## SnGeTe2, sheet, +1% biaxial strain in its plane
DFT-HSE06 results
remark: doubtful
E_vac − E_CBM: 3.09 eV

## Al2B2N3P (Cm)
DFT-PBE results
me*: 0.48 m0

## hexagonal BiPb2 (P6/mmm)
DFT-PBEsol results
V/N: 30.8 Å³/atom

## monoclinic CSi9 (Cm), -1.2% uniaxial strain along [001]
DFT-r2SCAN results
longest Si–neighbour distance in the first coordination sphere: 2.373 angstrom
avg. transverse strain εT: 0.217 %

## Cu2O (Pn-3m)
DFT-PBEsol results
cell parameter a: 4.249 angstrom
calculated density: 6.196 g cm⁻³
avg. NN distance rNN: 1.840 angstrom
shortest center-to-vertex distance in the Cu coordination polyhedron: 1.840 angstrom
longest Cu–neighbour distance in the first coordination sphere: 1.840 angstrom
expt.: a = 4.267 Å, density = 5.91 g/cm³ (cuprite)

## Zr2O3S (Pmm2)
SevenNet-0+D3(BJ) (machine-learned potential) results
remark: doubtful: it relaxed to a cell whose proportions differ from the given one's by over 8%; without LO-TO splitting
maximum zone-center phonon frequency (no LO-TO splitting): 730 cm⁻¹

## Co3Pd2Ni2 (R3m)
PW91 results
magnetic moment per atom: 1.03 μ_B/atom

## monoclinic SSe5TiZr2 (Cm), -1% uniaxial strain along [010]
DFT (LDA) results
electronic density of states near the Fermi level (within about 0.2 eV): 0.136 states/eV per atom

## trigonal Ge2SbScTe5 (P3m1)
rev-vdW-DF2 results
remark: doubtful
me*: 0.26 m0

## monoclinic Ag3Ni3Sn2 (Pm)
DFT-PBEsol results
average distance from the Ag site to its 12 nearest neighbors: 2.851 angstrom

## monoclinic NbVW2 (Cm)
SevenNet-l3i5 (machine-learned potential) results
isotropic shear modulus μ (Hill approximation): 53.56 GPa
isotropic Young's modulus in the Voigt–Reuss–Hill (VRH) scheme: 149.9 GPa
maximum zone-centre phonon frequency ω_max of the modelled cell: 238.4 cm⁻¹
configurational energy relative to the ordered P2/m structure containing 50% unlike pairs: -12.37 meV/atom
Poisson's ratio (Hill): 0.399
longitudinal sound velocity vl (polycrystalline): 4.899 km s⁻¹

## tetragonal Ba2O6SnZr (P4/mmm)
AM05 results
V/N: 14.5 Å³/atom

## CdCrBO4 (Ccc2)
PBE+U results
V/N: 13.6 Å³/atom

## Si2GeO6 (C222), at 20 GPa
DFT (LDA) results
computed bandgap energy: 2.86 eV

## tetragonal O2Sr (I4/mmm)
optB88-vdW results
me*: 1.04 m0

## orthorhombic MoW (Cmmm), +2% biaxial strain in the (010) plane, other dimensions held
EAM (force field) results
remark: without LO-TO splitting
maximum zone-center phonon frequency (no LO-TO splitting): 245 cm⁻¹

## Li2O3 (C2/m)
DFT-PBE results
formation energy from the elements: -0.97 eV atom⁻¹

## wurtzite BN
HSE03 results
computed min. direct gap: 9.679 eV
expt.: BN (hexagonal (layered), P63/mmc): smallest direct gap = 6.42 eV (film, 300 K, photocurrent excitation spectroscopy)

## hexagonal SZn (P63mc), started as P63mc (form 1)
MACE-MPA-0 (machine-learned potential) results
formation energy from the elements: -0.82 eV atom⁻¹
expt.: SZn (sphalerite, F-43m): formation enthalpy = -205.18 kJ/mol (298 K)

## monoclinic GeHf2Si3V2 (Pm)
PET-MAD-S 1.6 (machine-learned potential) results
formation energy from the elements: -0.53 eV atom⁻¹

## hexagonal Ge3Si (P63mc)
DFT-r2SCAN results
V/N: 22.0 Å³/atom

## cubic perovskite O3PbTi
SCAN results
formation energy from the elements: -2.59 eV atom⁻¹
expt.: O3PbTi (macedonite, P4mm): formation enthalpy = -1198.7 kJ/mol, or -2.4847 eV/atom (298.15 K)

## cubic Hg3Na (Pm-3m), on the lattice of NaPb3
AM05 results
computed bandgap energy: 0.00 eV

## tetragonal Cl4IRb5 (P4/mmm)
HSE03 results
computed min. direct gap: 4.654 eV

## cubic HgMg3 (Pm-3m)
DFT-PBE results
V/N: 20.9 Å³/atom
expt.: HgMg3 (R32): volume = 21.68 Å³/atom (diffraction)

## C49 TiSi2 (Cmcm), +0.5% biaxial strain in the (010) plane
DFT-PBE results
longest Si–neighbour distance in the first coordination sphere: 2.825 angstrom
ε⊥ (normal to the (010) plane): -0.316 %

## LaLuO3 (P3m1), -1.6% biaxial strain in the (0001) plane
AM05 results
computed min. direct gap: 4.350 eV
expt.: unstrained LaLuO3 (perovskite, Pnma): optical gap = 5.6 eV

## RuNiAl2 (P4/mmm)
DFT-PBEsol results
calculated density: 7.055 g cm⁻³
avg. NN distance rNN: 2.537 angstrom
cell parameter a: 2.976 angstrom
c lattice constant: 5.679 angstrom
average distance from the Al site to its 14 nearest neighbors: 2.707 angstrom

## AlFeP2S6, nanosheet
DFT-r2SCAN results
computed bandgap energy: 0.62 eV

## tetragonal CdPPt2Y (P4/nmm)
DFT (LDA) results
electronic density of states near the Fermi level (within about 0.2 eV): 0.470 states/eV per atom

## rhombohedral Ir3La (R-3m), -0.8% biaxial strain in the (0001) plane
DFT-PBEsol results
V/N: 17.9 Å³/atom

## Pt3Te2, nanosheet, +1% biaxial strain in its plane
PET-OMat-S (machine-learned potential) results
remark: without LO-TO splitting
maximum zone-center phonon frequency (no LO-TO splitting): 192 cm⁻¹